{"compound": "Na₂MnSnSe₄", "space_group": "I4̄, tetragonal", "system": "+1.2% uniaxial strain along [001]", "method": "HSE", "magnetic moment [μB/atom]": 0.0}
{"compound": "Ni₂Cu₃", "space_group": "Immm, orthorhombic", "method": "HISS", "remark": "doubtful: the cell isn't fully relaxed", "magnetic moment [μB/atom]": 0.4}
{"compound": "Fe₃Co₂Ni₇", "space_group": "C2, monoclinic", "system": "-1% biaxial strain in the (001) plane", "method": "GGA-PBEsol", "magnetic moment [μB/atom]": 1.3}
{"compound": "BaFeRhO₆", "space_group": "P312, trigonal", "system": "at 3 GPa", "method": "LDA", "magnetic moment [μB/atom]": 0.1}
{"compound": "Fe3Co3Ni4", "space_group": "P3m1", "experiment": "Fe3Co3Ni4 (alloy, Fm-3m): saturation moment per atom 1.459 μB (saturation magnetisation from 60-300 K extrapolated to 0 K)", "method": "r²SCAN", "magnetic moment [μB/atom]": 1.7}
{"compound": "Ni7Sn", "space_group": "P-6m2", "system": "-2.4% biaxial strain in the (0001) plane", "method": "GGA-PBEsol", "magnetic moment [μB/atom]": 0.3}
{"compound": "CoNiAgCu", "space_group": "Pmm2, orthorhombic", "system": "+1% uniaxial strain along [001]", "method": "LDA", "magnetic moment [μB/atom]": 0.5}
{"compound": "Rb3CrS4", "space_group": "I-43m", "method": "GGA-PBEsol", "magnetic moment [μB/atom]": 0.1}
{"compound": "WIr₂Co", "space_group": "Amm2, orthorhombic", "method": "GGA-PBEsol", "magnetic moment [μB/atom]": 0.1}
{"compound": "ilmenite nickel titanium trioxide", "space_group": "R3̄, rhombohedral", "system": "at 8 GPa", "experiment": "NiTiO3 (R-3) at ambient pressure: saturation moment per atom 0.446 μB (in a saturating field, 1.5 K, pulsed-field magnetisation)", "method": "GGA-PBEsol", "magnetic moment [μB/atom]": 0.4}
{"compound": "CoAl₂", "space_group": "I4/mmm, tetragonal", "system": "on the lattice of RuAl2", "method": "r2SCAN+SOC", "magnetic moment [μB/atom]": 0.3}
{"compound": "Fe₃Ir₂PdNi₆", "space_group": "Pmm2, orthorhombic", "method": "TM", "magnetic moment [μB/atom]": 1.2}
{"compound": "TiFeNiGa", "space_group": "F4̄3m, cubic", "method": "GGA-PBEsol", "remark": "not the ground state; doubtful", "magnetic moment [μB/atom]": 0.2}
{"compound": "MnAgCu2", "space_group": "R-3m", "system": "at 15 GPa", "method": "GGA-PBEsol", "magnetic moment [μB/atom]": 0.0}
{"compound": "Fe3Si", "space_group": "Fm-3m", "system": "+1.2% uniaxial strain along [001]", "experiment": "unstrained Fe3Si (Fm-3m): saturation moment per atom 1.2 μB (saturation magnetization)", "method": "GGA-PBEsol", "magnetic moment [μB/atom]": 1.2}
{"compound": "Cr5Te6Se2", "space_group": "C2/m", "method": "GGA-PBEsol", "magnetic moment [μB/atom]": 1.1}
{"compound": "WCo₄Al₅", "space_group": "P4/mmm, tetragonal", "method": "HSE", "magnetic moment [μB/atom]": 0.2}
{"compound": "TaMo3Se6Te2", "space_group": "P3m1", "method": "mBEEF", "magnetic moment [μB/atom]": 0.1}
{"compound": "gadolinium ditelluride (GdTe₂)", "space_group": "P4/nmm, tetragonal", "system": "+2% uniaxial strain along [001]", "method": "N12-SX", "magnetic moment [μB/atom]": 2.3}
{"compound": "MnCoPd₂Ni₂", "space_group": "P2/m, monoclinic", "system": "+1.5% uniaxial strain along [010], other dimensions held", "method": "GGA-PBEsol", "magnetic moment [μB/atom]": 1.2}
{"compound": "NdPd₂Pb₂", "space_group": "I4/mmm, tetragonal", "method": "mBEEF", "remark": "not the ground state", "magnetic moment [μB/atom]": 0.8}
{"compound": "Co₃RuAl₂", "space_group": "Cm, monoclinic", "method": "HISS", "remark": "doubtful: the cell isn't fully relaxed", "magnetic moment [μB/atom]": 1.2}
{"compound": "InCoGaF₆", "space_group": "C2, monoclinic", "method": "GGA-PBEsol", "magnetic moment [μB/atom]": 0.3}
{"compound": "copper(I) chromite (CuCrO₂)", "space_group": "P6₃/mmc, hexagonal", "system": "+0.75% biaxial strain in the (0001) plane", "method": "TM", "magnetic moment [μB/atom]": 0.8}
{"compound": "Na₂SrMnP₂O₈", "space_group": "P3̄m1, trigonal", "method": "r²SCAN", "magnetic moment [μB/atom]": 0.4}
{"compound": "Zr2Co6B", "space_group": "Fm-3m", "method": "GGA-PBEsol", "magnetic moment [μB/atom]": 0.3}
{"compound": "CeCoNiBi₂", "space_group": "P4/nmm, tetragonal", "method": "r2SCAN+SOC", "remark": "doubtful", "magnetic moment [μB/atom]": 0.1}
{"compound": "ordered WVS₀.₅Te₃.₅", "space_group": "P3m1, trigonal", "system": "-2% biaxial strain in the (0001) plane", "method": "HSE", "magnetic moment [μB/atom]": 0.2}
{"compound": "Li₃GdSb₂", "space_group": "P3̄m1, trigonal", "method": "GGA-PBEsol", "magnetic moment [μB/atom]": 1.2}
{"compound": "ordered Sr₀.₅Ca₀.₅CuF₄", "space_group": "I422, tetragonal", "system": "on the lattice of SrCaAg2F8", "method": "GGA-PBEsol", "magnetic moment [μB/atom]": 0.2}
{"compound": "CrRuP", "space_group": "Pnma, orthorhombic", "system": "at 7.5 GPa", "method": "HSE", "magnetic moment [μB/atom]": 0.0}
{"compound": "FeIr₂", "space_group": "Fmmm, orthorhombic", "method": "r²SCAN", "magnetic moment [μB/atom]": 0.0}